| formula | symmetry | system | theory | mean atomic volume [Å³/atom] | lab value |
|---|---|---|---|---|---|
| La2NiS4 | I4/mmm | -1% [001] uniaxial strain | PBE | 23.1 | - |
| MnP-type iridium monosilicide | - | - | PBE | 14.4 | volume = 13.99 Å³/atom (diffraction) |
| indium suboxide | Pn-3m | - | r2SCAN | 21.3 | - |
| aluminum | - | -3.6% (110) biaxial strain | SevenNet-0 (machine-learned potential) | 16.2 | unstrained Al (Fm-3m): volume = 16.41 Å³/atom (diffraction) |
| MgLu4Pd2Zn | R-3m | -1.2% biaxial strain in the (0001) plane | PBE | 21.3 | - |
| In3GaPAs3 | Pm | - | PBEsol | 26.1 | - |
| α-silver orthovanadate | - | -2.25% (001) biaxial strain | PET-OMAD-S+D3(BJ) (machine-learned potential) | 13.1 | unstrained Ag3VO4 (C2/c): volume = 14.58 Å³/atom (100 K, diffraction) |
| W2NbS4Se2 | Cm | - | PBE+D3(BJ) | 18.5 | - |
| BaAl4 | I4/mmm | +3% biaxial strain in the (001) plane | PBE | 24.6 | - |
| Sr2SnZrO6 | Amm2 | at 8 GPa | PBE | 13.6 | - |
| Sn3SiGe4 | P3m1 | +2% uniaxial strain along [0001] | PBE | 28.2 | - |
| Sc2InGaN4 | P21/m | -1.6% (001) biaxial strain | PBEsol | 10.8 | - |
| Ti4C3N | Pm-3m | - | PBE+D2 | 9.9 | - |
| PtPd2NiSi4 | Pm | +1.6% (100) biaxial strain | PET-OMat-S (machine-learned potential) | 14.6 | - |
| scandium niobate | Cmmm | - | PBEsol | 11.8 | - |
| hexagonal close-packed nickel | - | -1.6% (11-20) biaxial strain | ADP (force field) | 10.7 | unstrained Ni (Fm-3m): volume = 10.94 Å³/atom (293 K, diffraction) |
| As2Sb2S3Te3 | Cm | - | PBEsol | 26.0 | - |
| MgZnO2 | Cmmm | -0.8% biaxial strain in the (001) plane | PBE+D3 | 12.6 | - |
| B2NP | P3m1 | - | rVV10 | 9.0 | - |
| In3GaN4 | Pm | -2% (001) biaxial strain | PBEsol+D3(BJ) | 14.1 | - |
| Ca2Pd2Ge | Fdd2 | -0.5% (100) biaxial strain | PBEsol | 20.9 | - |
| ZrSi5N8 | I-4 | +0.75% biaxial strain in the (001) plane | LDA | 10.4 | - |
| ZrTiGe2 | Amm2 | - | PBEsol | 17.1 | - |
| InGa2AlP4 | Pm | +1.5% (010) biaxial strain | PBE | 22.7 | - |
| Ba2BiTaO6 | R-3 | - | PBE | 16.2 | - |
| SnGeSeTe | P4/mmm | - | PBEsol | 26.6 | - |
| hcp Zn | P63/mmc | - | PBEsol | 14.2 | volume = 15.21 Å³/atom (diffraction) |
| In4GaN3As2 | R3m | at a pressure of 5 GPa | PBE | 18.7 | - |
| copper cobaltite | R3m | +1% [0001] uniaxial strain | MACE-MPA-0 (machine-learned potential) | 10.1 | - |
| CdHg2Te3 | Imm2 | +1.2% (001) biaxial strain | PBEsol | 34.7 | - |
| MgCo2O4 | Pmmn | -3.6% biaxial strain in the (100) plane | PET-OMAD-S (machine-learned potential) | 9.0 | - |
| Mg2Cd3Sn3O8 | C2 | - | r2SCAN | 14.8 | - |